DFT results

Within LDA, AlCrS3 (Cmc2_1) is found to have a largest spin moment on one atom of 2.695 μB and a hole mass (harmonic mean over directions) of 1.564 m_e.

SrAu2Sn2 (I4/mmm) was studied in TPSS, where its formation energy equals -0.52 eV/atom.

Within BEEF-vdW, WSSe (R3m) (biaxially strained by +1.5% in the (0001) plane) is found to have an energy relative to the unstrained cell of 6.356 meV/atom and a mean in-plane stress, positive in tension of 3.248 GPa.

Within r²SCAN, Sn2Ag2Ni (P-6m2) is found to have a volume of 19.1 Å³/atom.

Within PBEsol, B2Al2PAs3 (Cm) is found to have a lowest optical phonon at the zone centre (negative if imaginary) of 69.39 cm⁻¹.

Within OFR2, ZnNaCs2F6 (Fm-3m) is found to have a volume of 16.1 Å³/atom.

Within rMGGAC, PdNa2C2 (P-3m1) (uniaxial strain ε = -3.6% along [0001]) is found to have a computed band gap of 0.80 eV. In experiments on unstrained PdNa2C2 (P-3m1), the smallest direct gap is 2.09 eV (powder, diffuse reflectance).

CdZnIn4O8 (R3m) was studied in AM05, where its volume equals 13.5 Å³/atom.

Within r2SCAN-L, Al2GaBAs4 (P3m1) (remark: doubtful: the gap is so narrow that the bands may be inverted) is found to have a hole mass (harmonic mean over directions) of 0.169 m_e.

Within HSE12, rocksalt BeTe is found to have a computed band gap of 0.00 eV. When BeTe (zinc blende, F-43m) is measured, the band gap is 2.8 eV (300 K, indirect, optical reflection).

PdNiO2 (I4_122) was studied in r2SCAN+rVV10 (remark: doubtful: it includes the strain energy of another functional's geometry), where its formation energy equals -0.87 eV/atom.

Within r²SCAN, InV2 (I4/mmm) (biaxially strained by -1% in the (001) plane) is found to have a lowest optical phonon at the zone centre (negative if imaginary) of 165.8 cm⁻¹.